First-principles data

compound; space group; system; theory; remark; result; expt.
Ta2Se; -; two-dimensional structure; PBEsol; -; work function 3.71 eV; -
BaLa2Zn3(110) surface; #123; film thickness 5.3 Å; PBEsol; -; surface energy 0.78 J/m²; -
LiBr; F-43m; neutral Li vacancy, 54-atom cell; LDA; -; "calculated widest gap near the Fermi level 4.641 eV; calculated gap between filled and empty levels 0.000 eV"; undoped LiBr (Fm-3m): band gap = 7.6 eV
Ta2Nb9; #12; -; OFR2; -; density of states within about 0.4 eV of the Fermi level 1.430 states/eV per atom; -
scheelite-type CaMoO4; I41/a; Hf substituting for Ca, 1 in 4; MS0; doubtful: the moment doesn't fit the electron count, so bands are partly filled on this k-mesh; "net spin moment of the cell 0.988 μB; largest spin moment on one atom 0.723 μB"; -
Mg3BN3; P63/m; (0001) surface, 8.9 Å film; PBEsol+D3(BJ); doubtful: it includes the strain energy of another functional's geometry; surface energy 1.33 J/m²; -
Y5Ga2Sn; #69; -; LDA; -; density of states within about 0.4 eV of the Fermi level 1.085 states/eV per atom; -
K2CdCl4(100) surface; #12; film thickness 17.2 Å; optB88-vdW; -; ionization potential 6.29 eV; -
rhombohedral CaC6(10-10) surface; -; film thickness 3.7 Å; HSEsol; doubtful: it includes the strain energy of another functional's geometry; surface energy 2.37 J/m²; -
Zn2Hg2SSe3; #8; -; LDA; -; calculated band gap 0.00 eV; -
Pb8S5Se3; #10; -; sX-LDA; -; "calculated widest gap near the Fermi level 0.484 eV; calculated gap between filled and empty levels 0.484 eV"; -
Fe5Ir4; #139; -; LDA; not the ground state; "density of states within about 0.4 eV of the Fermi level 1.490 states/eV per atom; spin polarisation near the Fermi level -2.14 %; largest spin moment on one atom 2.064 μB"; -
LaThPt4Si4; Cmmm; -; PBEsol; -; mean distance from La to its 16 nearest neighbours 3.243 Å; -
LaTa2N4; #63; neutral Ta monovacancy (V_{Ta}), 42-atom simulation cell; optPBE-vdW; -; density of states within about 0.4 eV of the Fermi level 0.050 states/eV per atom; -
NbRu3(0001) surface; #194; film thickness 4.3 Å; r2SCAN; -; density of states within about 0.2 eV of the Fermi level 1.226 states/eV per atom; -
cubic K3Bi; #225; neutral Bi monovacancy (V_{Bi}), 32-atom simulation cell; HSEsol; -; "net spin moment of the cell 1 μB; largest spin moment on one atom 0.071 μB"; -
Na4UO5; I4/m; (001) surface, 6.9 Å film; r2SCAN+D3(BJ); -; electron affinity 1.94 eV; -
La2AgBi; #123; -; r2SCAN+SOC; -; density of states within about 0.4 eV of the Fermi level 0.846 states/eV per atom; -
KGeVCl6; #149; -; sX-LDA; -; net magnetic moment 0.22 μB per atom; -
Ru2ZnAl3; P4/mmm; (101) surface, 8.7 Å film; HSE06; -; density of states within about 0.2 eV of the Fermi level 0.289 states/eV per atom; -
Ge6TeSe5; #8; neutral Se monovacancy (V_{Se}) (site 3 of 3), relative to the pure elements, supercell of 36 atoms; BLYP; doubtful: it includes the strain energy of another functional's geometry; formation energy 1.93 eV; -
LiBaInCl6; P312; (11-20) surface, 6.6 Å film; HSE06; -; ionization potential 8.28 eV; -
WMoS3Te; #6; -; r2SCAN+rVV10; -; hole mass (harmonic mean over directions) 1.016 m_e; -
KCuHfS3; #63; -; HSE06; -; "calculated widest gap near the Fermi level 1.644 eV; calculated gap between filled and empty levels 1.644 eV"; optical gap = 1.7 eV (roughly, at an unstated temperature, by diffuse reflectance, on a powder)
KLiS; -; (100) thin film, t ≈ 13 Å, outermost K atoms replaced with Na; r2SCAN; -; electron affinity 1.64 eV; -
LaRhNiSnAs; #129; -; PBEsol; -; volume 18.8 Å³ per atom; -
LaAuIn; #62; -; PBEsol; -; "density of states within about 0.4 eV of the Fermi level 0.733 states/eV per atom; shear modulus (Hill average) 24.33 GPa; Young's modulus (Hill average) 66.30 GPa; Poisson's ratio (Hill average) 0.362; longitudinal speed of sound in a polycrystal 3.340 km/s; transverse speed of sound in a polycrystal 1.552 km/s"; -
TiNbVSn(110) surface; #216; film thickness 6.8 Å; r2SCAN; doubtful; calculated band gap 0.00 eV; -
NaLi2CrO4(100) surface; #121; film thickness 12.5 Å; HSE06; -; calculated band gap 1.87 eV; -
Mg5S3Se2; #71; -; PBEsol; -; volume 18.5 Å³ per atom; -
Zr2SbP(11-20) surface; #194; film thickness 9.5 Å; BEEF-vdW; doubtful: it includes the strain energy of another functional's geometry; surface energy 1.58 J/m²; -
double perovskite La2FeCoO6; #148; -; PBEsol; -; net magnetic moment 0.50 μB per atom; -